Simulation summary

## rhombohedral indium aluminum gallium selenide (In$_{2}$AlGaSe$_{6}$) [#160], periodic 2/2 multilayer
r2SCAN+D3(BJ) results
volume: 25.4 Å³/atom

## hexagonal GaRbAsH [#186]
HSE06 results
formation energy: -0.45 eV/atom

## tetragonal Ru-Co-Cu-Al compound RuCoCuAl [#99]
HSE06 results
remark: doubtful
formation energy: -0.18 eV/atom

## monoclinic GaAlCu$_{2}$Sr$_{2}$N$_{2}$ [#11], periodic 2/2 multilayer
HSE06 results
formation energy: -0.43 eV/atom

## orthorhombic Ta-Pd compound TaPd$_{3}$ [#59]
SOGGA results
formation energy: -0.51 eV/atom
measured: TaPd3 (I4/mmm): formation enthalpy = -144.4 kJ/mol, or -0.3742 eV/atom (direct synthesis calorimetry at 1473 K)

## rhombohedral titanium platinum sulfide (TiPt$_{2}$S$_{6}$) [#148]
PBEsol+DMFT results
largest lasting moment of a d shell in the paramagnet: 0.000 μB
largest instantaneous moment of a d shell: 1.405 μB

## hexagonal Co-Pd compound CoPd$_{3}$ [#194]
AM05 results
density of states within about 0.4 eV of the Fermi level: 1.409 states/eV per atom
spin polarisation near the Fermi level: -62.40 %
largest spin moment on one atom: 2.075 μB
measured: CoPd3 (phase not stated): ordered moment = 2 μB (for Co, neutron diffraction)

## tetragonal scandium hafnium nitride (ScHfN$_{2}$) [#123]
r2SCAN+rVV10 results
density of states within about 0.4 eV of the Fermi level: 0.208 states/eV per atom